Computed values

HSE gives Zn2SnSiN4 [Pmn21] a calculated minimum direct energy gap of 2.59 eV and a calculated density of 5.90 g/cc. r2SCAN+U gives pseudobrookite-type Ti3O5 a calculated minimum direct energy gap of 0.74 eV. In experiments on Ti3O5 (C2/m), the band gap is 0.3 eV (single crystal, 295 K, onset of optical conductivity from polarized reflectivity). HSE gives Rb3(SH)S [P21/c] a calculated minimum direct energy gap of 2.66 eV and a calculated E_g (with SOC) of 2.66 eV. r2SCAN+rVV10 gives AgCuCdSnSe4 [I-4] a calculated minimum direct energy gap of 0.06 eV. HSE predicts that CaHfO3 [I4/mcm] has a calculated minimum direct energy gap of 5.83 eV, a calculated E_g (with SOC) of 5.70 eV, a calculated density of 6.82 g/cc and an E_compound − E_competing phases of 64 meV atom⁻¹. HSE gives In3PS3 [Pmn21] a calculated minimum direct energy gap of 1.78 eV. HSE predicts that SrLaMgTaO6 [P21] has a calculated minimum direct energy gap of 5.92 eV. HSE predicts that Ba3GeCl2 [C2/m] has a calculated minimum direct energy gap of 0.54 eV. HSE predicts that Ra3Ti2O7 [Fmm2] has a calculated minimum direct energy gap of 4.57 eV, a calculated E_g (with SOC) of 4.37 eV, a calculated density of 7.97 g/cc and an E_compound − E_competing phases of 42 meV atom⁻¹. HSE predicts that CsLi7(P2O7)2 [P-1] has a calculated minimum direct energy gap of 7.27 eV. HSE06+D3 predicts that AgCdInS3 [Cc] has a calculated minimum direct energy gap of 1.76 eV, a calculated E_g (with SOC) of 1.75 eV, a calculated density of 4.96 g/cc and an E_compound − E_competing phases of 14 meV atom⁻¹. HSE predicts that wurtzite GaSb [P63mc] has a calculated minimum direct energy gap of 0.74 eV. In experiments on GaSb (P63mc), the band gap is 0.84 eV (nanostructure, monochromated valence EELS onset). HSE predicts that Cu2GaAlO4 [P-3m1] has a calculated minimum direct energy gap of 3.90 eV and a calculated E_g (with SOC) of 2.86 eV. In experiments on CuAl0.5Ga0.5O2 (alloy, R-3m), the band gap is 2.84 eV (optical absorption). HSE gives Ba2LaBiO6 [C2/m] a calculated minimum direct energy gap of 3.71 eV. Experimentally, it has a band gap of 1.6 eV (optical absorption). HSE gives SrZrTeO6 [P312] a calculated minimum direct energy gap of 4.72 eV, a calculated E_g (with SOC) of 4.65 eV, a calculated density of 5.00 g/cc and an E_compound − E_competing phases of 15 meV atom⁻¹. HSE predicts that (NS2)(AsF6) [C2/m] has a calculated minimum direct energy gap of 3.36 eV and a calculated E_g (with SOC) of 3.33 eV. HSE gives MgGa2Te4 [I-4] a calculated minimum direct energy gap of 2.44 eV. HSE predicts that ZrSnO4 [Cmmm] has a calculated minimum direct energy gap of 3.89 eV and a calculated E_g (with SOC) of 3.90 eV. HSE gives Cs2GeSe3 [C2/m] a calculated minimum direct energy gap of 2.79 eV. HSE predicts that CdAl4P4Se [Cm] has a calculated minimum direct energy gap of 3.02 eV. HSE gives Zn2SiO5 [Imm2] a calculated minimum direct energy gap of 4.51 eV. HSE gives Cd2ZnTe3 [Cc] a calculated minimum direct energy gap of 1.76 eV. HSE predicts that NiSiO3 [C2/c] has a calculated minimum direct energy gap of 4.93 eV. HSE gives NiV2O6 [P-1] a calculated minimum direct energy gap of 3.11 eV. HSE gives ZnInAlO4 [Cmcm] a calculated minimum direct energy gap of 3.51 eV. HSE gives PbDyCuSe3 [Pnma] (remark: 4f levels left out) a calculated minimum direct energy gap of 2.14 eV. HSE gives Ag2ZnGeSe4 [I-4] a calculated minimum direct energy gap of 1.28 eV and a calculated E_g (with SOC) of 1.23 eV. HSE06+D3 predicts that CdC2S2O6F6 [R-3] has a calculated minimum direct energy gap of 7.58 eV, a calculated E_g (with SOC) of 7.17 eV, a calculated density of 2.80 g/cc and an E_compound − E_competing phases of 129 meV atom⁻¹. PBE0 predicts that BiAsO4 [I41/a] has a calculated minimum direct energy gap of 5.30 eV, a calculated density of 7.64 g/cc and an E_compound − E_competing phases of 14 meV atom⁻¹. In the lab, it shows a density of 7.64 g/cm³ (tetrarooseveltite, scheelite type, from X-ray cell). HSE predicts that Mg3CdS4 [P-43m] has a calculated minimum direct energy gap of 3.77 eV, a calculated E_g (with SOC) of 3.74 eV, a calculated density of 2.79 g/cc and an E_compound − E_competing phases of 17 meV atom⁻¹. HSE predicts that Zn3In2F8 [C2/m] has a calculated minimum direct energy gap of 3.74 eV. HSE gives CaGe4O9 [C2] a calculated minimum direct energy gap of 5.18 eV, a calculated density of 4.63 g/cc and an E_compound − E_competing phases of 23 meV atom⁻¹. In experiments on CaGe4O9 (hexagonal), the density is 4.61 g/cm³.